Computed values

Crystal, Symmetry, Case, Functional, Remark, Result, observed
orthorhombic Ba₄Mg₂In₂Si₃Ge, "Fmm2, no. 42", +1% uniaxial strain along [001], r²SCAN, -, volume 31.2 Å³ per atom, -
rutile-type ruthenium dioxide, -, +2.4% biaxial strain in the (001) plane, GGA-PBEsol, -, "density of states within about 0.2 eV of the Fermi level 0.695 states/eV per atom; energy relative to the unstrained cell 14.37 meV/atom; mean in-plane stress, positive in tension 8.858 GPa", -
CsCl-type BeNi, -, -, GGA-PBE, -, density of states within about 0.2 eV of the Fermi level 0.486 states/eV per atom; mean Fermi velocity 4.277 10⁵ m/s, -
3R-tungsten disulfide, "R3m, no. 160", at 0.5 GPa, optB88-vdW, without LO-TO splitting, highest zone-center phonon 421 cm⁻¹, "WS2 (P63/mmc) at ambient pressure: highest zone-centre phonon = 438.3 cm⁻¹ (powder, 300 K, infrared reflectance)"
trigonal Pd₅Hg, "P3m1, no. 156", -0.5% biaxial strain in the (11-20) plane, GGA-PBE, -, lattice constant a 2.874 Å; lattice constant c 27.11 Å; density 12.46 g/cm³; mean distance to the nearest neighbour 2.787 Å; shortest distance from Hg to its first shell of neighbours 2.870 Å; longest distance from Hg to its first shell of neighbours 2.901 Å, -
trigonal W₂Hf₂SeTe₇, "P3m1, no. 156", -, r²SCAN, -, density of states within about 0.4 eV of the Fermi level 0.281 states/eV per atom, -
tetragonal NiCuAl₂, "P4/mmm, no. 123", +1% uniaxial strain along [001], revPBE, -, "density of states within about 0.2 eV of the Fermi level 0.229 states/eV per atom; mean Fermi velocity 9.097 10⁵ m/s; energy relative to the unstrained cell 0.317 meV/atom; uniaxial stress, positive in tension 0.883 GPa", -
cubic indium arsenide, "Pa3̄, no. 205", -, B3LYP, "doubtful: the run may have ended in a false, metastable or unconverged electronic or spin state", calculated smallest direct gap 0.524 eV, "InAs (sphalerite, F-43m): band gap = 0.36 eV (at Γ)"
orthorhombic lanthanum aluminate, "Imma, no. 74", "+3.6% biaxial strain in the (001) plane, other dimensions held", r²SCAN, -, "energy relative to the unstrained cell 39.14 meV/atom; mean in-plane stress, positive in tension 14.95 GPa", -
orthorhombic SiCO₄, "C222₁, no. 20", "-3.6% uniaxial strain along [001], other dimensions held", MACE-MPA-0 (machine-learned potential), -, "energy relative to the unstrained cell 4.085 meV/atom; uniaxial stress, positive in tension -3.543 GPa", -
Sc4AlN5, R-3m, "-3.6% biaxial strain in the (0001) plane, other dimensions held", PET-MAD-S 1.6 (machine-learned potential), -, "energy relative to the unstrained cell 51.41 meV/atom; mean in-plane stress, positive in tension -23.27 GPa", -
rhombohedral Ga₈P₅As₂Sb, "R3m, no. 160", -, r²SCAN, doubtful: it includes the strain energy of another functional's geometry, formation energy -0.43 eV per atom, -
monoclinic NbBiO₅, "Cc, no. 9", -, SevenNet-l3i5 (machine-learned potential), -, lowest optical phonon at the zone centre (negative if imaginary) 85.57 cm⁻¹, -
Li2TaNbO6, P4/m, at 10 GPa, GGA-PBEsol, -, electron effective mass 0.45 electron masses, -
WMoS₂Se₂, -, "2D sheet, +1.5% biaxial strain in its plane", GFN1-xTB (tight binding), -, "hole mass (harmonic mean over directions) 1.394 m_e; energy relative to the unstrained cell 4.845 meV/atom; mean in-plane stress, positive in tension 1.621 N/m", -
Cs4ZrSnI12, R-3m, -, GGA-PBE, -, lattice constant a 8.517 Å; lattice constant c 41.59 Å; density 4.318 g/cm³; mean distance to the nearest neighbour 3.196 Å, -
orthorhombic BeCd₂HgTe₄, "Pmm2, no. 25", -, MACE-MPA-0+D3(BJ) (machine-learned potential), -, formation energy -0.24 eV per atom, -
orthorhombic CdCoO₂, "Pmmm, no. 47", at 4.5 GPa, GGA-PBE, -, lattice constant a 3.186 Å; lattice constant b 3.233 Å; lattice constant c 4.498 Å; density 7.288 g/cm³; mean distance to the nearest neighbour 2.249 Å; shortest distance from O to its first shell of neighbours 2.249 Å, -
tetragonal Mg₃F₂Br₄, "I4/mmm, no. 139", -1.2% biaxial strain in the (001) plane, GGA-PBEsol, -, volume 24.5 Å³ per atom, -
tetragonal zinc oxide, "P4/nmm, no. 129", -, r2SCAN+rVV10, doubtful, density of states within about 0.2 eV of the Fermi level 0.028 states/eV per atom, -
rhombohedral CoPt₂NiSi₂, "R3m, no. 160", at 5 GPa, r²SCAN, -, change in volume -2.382 %, -
Bi₂Te₂S, -, "2D sheet, +3.6% uniaxial strain along a shortest lattice vector", HSE06, -, electron affinity 4.71 eV, -
cubic LiCaTl₂, "F4̄3m, no. 216", -, GGA-PBE, -, density of states within about 0.2 eV of the Fermi level 0.612 states/eV per atom; mean Fermi velocity 6.055 10⁵ m/s, -
cubic SiGe₇, "P4̄3m, no. 215", -0.8% biaxial strain in the (111) plane, PET-OMAD-S (machine-learned potential), -, volume 22.1 Å³ per atom, -
Li2AsCl, P-6m2, at 8 GPa, GGA-PBEsol, -, lattice constant a 3.553 Å; lattice constant c 11.07 Å; density 3.409 g/cm³; mean distance to the nearest neighbour 2.400 Å; shortest distance from As to its first shell of neighbours 2.285 Å; longest distance from As to its first shell of neighbours 2.581 Å, -
rhombohedral LiErSe₂, "R3̄m, no. 166", -, GGA-PBE, -, mean Fermi velocity 0.346 10⁵ m/s; largest spin moment on one atom 2.653 μB, -
cubic GeHfO₄, "F4̄3m, no. 216", -, GGA-PBEsol, without LO-TO splitting, highest zone-center phonon 1033 cm⁻¹, -
tetragonal Ti₂CuAl, "P4/mmm, no. 123", +1.8% shear strain between [001] and [110], r²SCAN, -, density of states within about 0.2 eV of the Fermi level 0.934 states/eV per atom; energy relative to the unstrained cell 1.587 meV/atom; shear stress 1.819 GPa, -
orthorhombic W₂MoSe₉, "Cmmm, no. 65", -, revTPSS, doubtful: it includes the strain energy of another functional's geometry, formation energy 0.21 eV per atom, -
WSiC2, P3m1, -0.5% uniaxial strain along [11-20], GGA-PBEsol, -, lattice constant a 3.092 Å; lattice constant c 16.67 Å; density 8.542 g/cm³; mean distance to the nearest neighbour 1.932 Å; shortest distance from W to its first shell of neighbours 2.012 Å; longest distance from W to its first shell of neighbours 2.126 Å, -
cubic niobium, "Fm3̄m, no. 225", -, RPBE, -, volume 19.0 Å³ per atom, Nb (Im-3m): volume = 18.07 Å³/atom (diffraction)
cubic V₄CN₃, "Pm3̄m, no. 221", -, GGA-PBEsol, -, Poisson's ratio (Hill average) 0.251; longitudinal speed of sound in a polycrystal 9.877 km/s; transverse speed of sound in a polycrystal 5.692 km/s; elastic Debye temperature 921.0 K, -